Within PBEsol, B20 cobalt monosilicide (-1.5% uniaxial deformation along [110]) is found to have an energy relative to the unstrained cell of 2.554 meV/atom.
TiZr (space group Pmmn) was studied in PBEsol, where its density of states within about 0.2 eV of the Fermi level equals 1.136 states/eV per atom.
Within PET-OMat-S (machine-learned potential), Bi2InN3 (space group P-3m1) (remark: without LO-TO splitting) is found to have a highest zone-center phonon of 415 cm⁻¹.
AlB2P3 (space group Cmcm) was studied in rev-vdW-DF2, where its formation energy equals 0.09 eV per atom.
SnGeSSe3 (space group P3m1) (-1.6% equibiaxial strain in (0001)) was studied in PBE+D3(BJ), where its calculated band gap equals 0.00 eV.
Mg2PtPb (space group P63/mmc) was studied in PET-OMAD-S (machine-learned potential), where its formation energy equals -0.36 eV per atom.
Ba2AsNbO6 (space group P4/mmm) (using the Ba2SbNbO6 cell parameters) was studied in PBE, where its mean distance to the nearest neighbour equals 2.236 Å and its mean distance from the As site to its 6 nearest neighbours equals 2.193 Å.
AlB3P4 (space group P-6m2) was studied in r2SCAN+rVV10, where its hole mass (harmonic mean over directions) equals 0.575 m_e.
As measured, ZnSe (zincblende, F-43m) has a bulk modulus of 62.4 GPa. zinc selenide (space group P4/nmm) was studied in PET-OMat-S+D3(BJ) (machine-learned potential), where its bulk modulus equals 29 GPa.
Hf3ZrSe8 (space group C2/m) (P-3m1 order) was studied in PBE+D3(BJ), where its energy relative to the C2/m order equals 0.061 meV/atom.
RuNiCuAl3 (space group Cmcm) was studied in PBEsol, where its density of states within about 0.4 eV of the Fermi level equals 0.449 states/eV per atom.
Within r2SCAN, LiPN2 (space group I-42d) (-0.5% biaxial strain in the (001) plane) is found to have an electron effective mass of 0.44 electron masses.
Within PBE, CeOS (space group F-43m) is found to have a formation energy of -2.16 eV per atom.
Within PBEsol, MgNi2Ga (space group Fm-3m) is found to have a bulk modulus of 138 GPa.
AlMo (space group Cmmm) (using the WMo cell parameters) was studied in r2SCAN, where its mean distance to the nearest neighbour equals 2.691 Å and its mean distance from the Al site to its 8 nearest neighbours equals 2.751 Å.
Ge2BiGaTe5 (space group R3m) was studied in rev-vdW-DF2, where its formation energy equals -0.14 eV per atom.
Within PBEsol, a 2D slab of Ga4Te2SeS (uniaxial strain of -1% parallel to the shortest primitive vector) is found to have a lattice constant a of 3.825 Å, a lattice constant b of 6.656 Å, a mean distance to the nearest neighbour of 2.454 Å, a height between the outermost atoms of 5.179 Å, a shortest distance from Te to its first shell of neighbours of 2.621 Å and a longest distance from Te to its first shell of neighbours of 2.665 Å.
Cd3HgS3Se (space group P3m1) was studied in PBEsol, where its volume equals 25.7 Å³ per atom.
chalcopyrite silver indium sulfide (+1% equibiaxial strain in (110)) was studied in PBEsol (remark: doubtful: the gap is so narrow that the bands may be inverted), where its electron effective mass equals 0.06 electron masses.
Si2C3 (space group R3m) was studied in GFN1-xTB (tight binding) (remark: doubtful: it relaxed to a cell whose proportions differ from the given one's by over 8%), where its density of states within about 0.2 eV of the Fermi level equals 0.119 states/eV per atom.
In experiments on GeO2 (P42/mnm), the static permittivity is 14.5 (single crystal, in the basal plane, infrared reflectance). Within PBE, tetragonal germanium dioxide (relaxed from the rutile structure) (remark: doubtful) is found to have a static dielectric constant of 15.3.
NaBa3BiO6 (space group R-3c) (-2% uniaxial deformation along [1-100]) was studied in LDA, where its electron effective mass equals 0.51 electron masses.
BiSbTe2 (space group P3m1) (-3.6% equibiaxial strain in (0001)) was studied in vdW-DF-cx, where its mean in-plane stress, positive in tension equals -2.549 GPa.
Al2PAs (space group P3m1) was studied in PET-OMAD-S (machine-learned potential), where its formation energy equals -0.49 eV per atom.